Calculated properties

## Ni<sub>6</sub>Zn<sub>2</sub>C (P4/mmm), boron substituting for carbon (B<sub>C</sub>), 1 in 4
HSE06 results
N(E) within ~0.4 eV of E<sub>F</sub>: 0.292 states/eV per atom

## Fr4SbAs5 (Cm)
PBEsol results
heat of formation: -0.35 eV per atom

## InGa<sub>2</sub>N<sub>2</sub>As (Imm2), neutral arsenic vacancy (V<sub>As</sub>), 30-atom cell
r2SCAN+SOC results
N(E) within ~0.4 eV of E<sub>F</sub>: 0.116 states/eV per atom

## ScNi<sub>4</sub>As<sub>2</sub> (P4<sub>2</sub>/mnm)
r²SCAN results
N(E) within ~0.4 eV of E<sub>F</sub>: 0.708 states/eV per atom

## HfWSi (Pnma), Ga substituting for W, 1 in 8
SevenNet-l3i5 (machine-learned potential) results
ΔE<sub>sub</sub>: 0.43 eV

## Mg<sub>2</sub>MnI<sub>6</sub> (P-31m)
r2SCAN+SOC results
total magnetic moment per atom: 0.56 Bohr magnetons per atom

## powellite (CaMoO<sub>4</sub>), (001)-oriented surface, 8.5 Å film
HSE06@PBE results
conduction band minimum below the vacuum level: 3.34 eV

## KCl<sub>2</sub> (C2/m), (010)-oriented surface, 6.5 Å film
LDA results
ionisation energy: 5.79 eV

## Zr<sub>3</sub>TiRh<sub>4</sub> (P4/mmm)
PBEsol results
heat of formation: -0.74 eV per atom

## altaite (PbTe), niobium substituting for lead (Nb<sub>Pb</sub>), 1 in 16
HSE06 results
remark: doubtful: it includes the strain energy of another functional's geometry
ΔE<sub>sub</sub>: 1.43 eV

## Ge<sub>2</sub>Bi<sub>2</sub>Se<sub>5</sub> (P-3m1), freestanding sheet, 1 layer
MS0 results
remark: doubtful: it includes the strain energy of another functional's geometry
heat of formation: -0.23 eV per atom

## Mo4S2Se3Te3 (P1), As substituting for Te (site 3 of 3), 1 in 6
LDA results
calculated widest DOS gap near the Fermi level E<sub>F</sub>: 0.498 eV
calculated energy gap between occupied and unoccupied states: 0.000 eV

## Co<sub>2</sub>FeSi (Fm-3m)
OFR2 results
N(E) within ~0.4 eV of E<sub>F</sub>: 0.867 states/eV per atom
maximum spin magnetic moment on a single atom: 2.906 μB
lab value: ordered moment 2.6 μB (L2_1 full Heusler, for Fe, 300 K, XMCD at L2)

## BaSr<sub>2</sub>CaTe<sub>4</sub> (P2/m), bismuth substituting for tellurium (Bi<sub>Te</sub>) (next to 2 Ba, 1 Ca and 3 Sr), 1 in 16
r2SCAN+rVV10 results
ΔE<sub>sub</sub>: 2.92 eV

## wurtzite CdO, (11-20)-oriented surface, 9.1 Å film
r²SCAN results
calculated E<sub>g</sub>: 0.88 eV
lab value: bulk CdO (Fm-3m): optical gap 2.5 eV (direct)

## InGa<sub>2</sub>Te<sub>3</sub> (Cm), freestanding sheet, 2 layers
HSE06+D3(BJ) results
ionisation energy: 5.34 eV